| Formula | Space group | System | Functional | Remark | Result | experiment |
|---|---|---|---|---|---|---|
| TaTe4 | P4/mcc, tetragonal | - | PET-OMAD-S (machine-learned potential) | - | cell volume per atom 28.8 Å^3/atom | TaTe4 (P4cc): volume 28.89 Å³/atom (diffraction) |
| ZrWO5 | Pm | - | PET-MAD-S 1.6 (machine-learned potential) | - | frequency of the lowest Γ-point optical mode (negative values denote imaginary frequencies) -145.7 cm⁻¹ | - |
| SnSe2 | I-42d, tetragonal | - | PET-MAD-S 1.6+D3(BJ) (machine-learned potential) | doubtful: it relaxed to a cell whose proportions differ from the given one's by over 8% | cell volume per atom 30.0 Å^3/atom | SnSe2 (P-3m1): volume 25.64 Å³/atom (diffraction) |
| SnPb3S4 | P4/mmm, tetragonal | - | DFT (PBE) | - | density 6.775 g/cm3; ⟨d_NN⟩ 2.962 Å; unit-cell parameter a 4.217 Å; unit cell dimension c 11.97 Å; average distance from the S site to its 6 nearest neighbors 2.986 Å | - |
| BiSb | R3m, rhombohedral | - | r2SCAN meta-GGA | - | ΔE_f -0.01 eV/atom | - |
| B2 YMg | - | - | DFT (PBEsol) | - | cell volume per atom 26.6 Å^3/atom | volume 27.20 Å³/atom (diffraction) |
| GaTl2InSe4 | P2/m, monoclinic | - | DFT (PBEsol) | - | density 7.526 g/cm3; ⟨d_NN⟩ 2.798 Å; unit-cell parameter a 6.810 Å; lattice constant b 3.923 Å; unit cell dimension c 7.510 Å; interaxial angle β in the conventional cell 90.28 deg | - |
| ZnLiP | F-43m, cubic | +0.75% uniaxial strain along [110] | DFT (PBEsol) | doubtful | electron effective mass m* 0.32 mₑ | - |
| SnTeO4 | Pnma | - | MACE-MPA-0 (machine-learned potential) | - | cell volume per atom 19.7 Å^3/atom | - |
| WSnO5 | Pmma, orthorhombic | -0.8% biaxial strain in the (001) plane | rev-vdW-DF2 | doubtful | strain energy 1.173 meV atom⁻¹ | - |
| Cd4SSe2Te | P3m1, trigonal | +1% biaxial strain in the (0001) plane | DFT (PBE) | - | cell volume per atom 30.5 Å^3/atom | - |
| CuAuO2 | R-3m, rhombohedral | - | HSE06 hybrid DFT | - | theoretical E_g 0.00 eV | - |
| BeO | P42/mnm | -1% biaxial strain in the (001) plane | GW (G0W0@PBE) | - | theoretical E_g 10.07 eV | unstrained BeO (wurtzite, P63mc): band gap 10.6 eV |
| ZrHfN2 | P-6m2, hexagonal | - | optB86b-vdW | - | frequency of the lowest Γ-point optical mode (negative values denote imaginary frequencies) 155.3 cm⁻¹ | - |
| YIn2Al2N5 | Cm | +2% uniaxial strain along [010] | DFT (PBE) | doubtful | directionally averaged hole effective mass (harmonic mean) 2.604 mₑ | - |
| ZrPbO3 | Amm2, orthorhombic | -3% biaxial strain in the (001) plane | GLLB-SC | - | electron effective mass m* 0.41 mₑ | - |